With DD-RSH-CAM, we obtain for potassium dichloroargentate (KAgCl2) (space group R-3m) a calculated band gap of 7.50 eV. With MS0, we obtain for ordered Sn0.25Ge0.75 (space group R-3m) a calculated band gap of 0.00 eV. With HSE06, we obtain for Ca3SiO (space group Imma) (uniaxial strain ∥ [010]: -3.6%, transverse dimensions constant) a calculated band gap of 0.30 eV. As measured, unstrained Ca3SiO (Imma) has a band gap of 0.87 eV (powder, diffuse reflectance). With HISS+SOC, we obtain for TlKSSe (space group I2_12_12_1) a calculated band gap of 1.86 eV. With MS2, we obtain for TiSn2S6 (space group P-31m) a calculated band gap of 0.45 eV. With HSE06, we obtain for Sc5Al2N7 (space group R-3m) (+1.5% biaxial strain in the (0001) plane) a calculated band gap of 1.30 eV. With HISS, we obtain for V2MgTe4 (space group C2/m) a calculated band gap of 0.44 eV. With revPBE0, we obtain for CuBiO2 (space group C2/m) a calculated band gap of 3.05 eV. With HSE06, we obtain for TaCu2Al (space group Fm-3m) a calculated band gap of 0.00 eV. Calculations on potassium tantalate (KTaO3) (space group Cmmm) with DSH yield a calculated band gap of 4.74 eV. Measurements on KTaO3 (Pm-3m) find a band gap of 3.55 eV (295 K, spectroscopic ellipsometry). Calculations on Sr4SnTe5 (space group I4/mmm) (+1.5% uniaxial strain along [001], other dimensions held) with SG4 yield a calculated band gap of 0.78 eV. Calculations on yttrium orthoaluminate (YAlO3) (space group P3m1) with LDA yield a calculated band gap of 2.73 eV. Calculations on ordered In0.25Al0.75Sb (space group Amm2) with HISS yield a calculated band gap of 1.68 eV. With M06-2X, we obtain for InK5O4 (space group P2/m) a calculated band gap of 2.45 eV. With DD-RSH-CAM, we obtain for GaK2Cl5 (space group I4mm) a calculated band gap of 7.37 eV. Calculations on TlKO2 (space group P6_3/mmc) (using the KInO2 cell parameters) with r2SCAN+D3(BJ)-ATM yield a calculated band gap of 1.70 eV. Calculations on Sr2Zn2GeSn (space group P-6m2) (on the lattice of Ba2Zn2GeSn) with HSE06 yield a calculated band gap of 0.00 eV. Calculations on Al6Ir2CoNb3 (space group Cmmm) with HSE06 yield a calculated band gap of 0.00 eV. Calculations on HgHBr (space group P1) (using the HgHI cell parameters) with r2SCAN50 yield a calculated band gap of 4.30 eV. With r2SCAN0, we obtain for Al2InSc2N5 (space group R3m) a calculated band gap of 2.98 eV. Calculations on NiMo3 (space group Pm-3n) with HSE06 yield a calculated band gap of 0.00 eV. With HSE06, we obtain for AgLaBaO4 (space group I4mm) a calculated band gap of 0.00 eV. With PBEsol0, we obtain for GaAl3InPAs4 (space group Cm) a calculated band gap of 2.53 eV. Calculations on V3MoC4 (space group Pmm2) with HSE06 yield a calculated band gap of 0.00 eV. With PBEsol, we obtain for Al6Cu3Sc2Hf (space group C2/m) a calculated band gap of 0.00 eV. Calculations on Pb5SnPt6 (space group R32) (-2.25% equibiaxial strain in (0001)) with HSE06 yield a calculated band gap of 0.00 eV. With SCAN+rVV10, we obtain for NiMg3O4 (space group Pm-3m) (+3% [110] uniaxial strain) a calculated band gap of 2.89 eV. Calculations on MgCdSSe (space group P63mc) with LDA yield a calculated band gap of 1.17 eV. Calculations on ThSe2Cl2 (space group C2/m) (+3% biaxial strain in the (001) plane, other dimensions held) with optB86b-vdW yield a calculated band gap of 1.07 eV. With r²SCAN, we obtain for ordered In0.75Ga0.25N (space group I-42m) (+1% equibiaxial strain in (001)) a calculated band gap of 0.24 eV. With HSE06, we obtain for PtPd3 (space group P-6m2) (on the lattice of PtAu3) a calculated band gap of 0.00 eV. Calculations on TiZrHf2O8 (space group Cmmm) with HSE06 yield a calculated band gap of 4.29 eV.